DFT results

Calculations on a Cd dopant on an Al site (site 2 of 3) in orthorhombic MoAl2 (Cmmm) (on 1 of 36 sublattice sites) with r2SCAN yield a lattice constant a of 4.014 Å, a lattice constant b of 12.22 Å, a lattice constant c of 3.698 Å, a mean distance from the doped site to its 12 nearest neighbours of 2.813 Å and a change in volume per atom of 0.642 %.
With PBE+D3(BJ), we obtain for orthorhombic Ta2NiS5 (Cmcm) a lattice constant a of 3.365 Å, a lattice constant b of 11.99 Å and a lattice constant c of 15.01 Å. When Ta2NiS5 (Cmcm) is measured, a = 3.415, b = 12.146, c = 15.097 Å (orthorhombic, earlier experimental structure determination, on the paper's own axes).
With r2SCAN, we obtain for an O dopant on a B site (site 3 of 3) in hP12-WB2 (4.17% O-doped) a lattice constant a of 3.012 Å, a lattice constant c of 14.14 Å, a mean distance from the doped site to its 3 nearest neighbours of 1.694 Å and a change in volume per atom of 1.574 %.
With r2SCAN, we obtain for a Zn dopant on an Ag site in chalcopyrite AgInSe2 (I-42d) (25% Zn-doped) a lattice constant a of 6.088 Å, a lattice constant c of 12.10 Å, a mean distance from the doped site to its 4 nearest neighbours of 2.492 Å and a change in volume per atom of -0.128 %.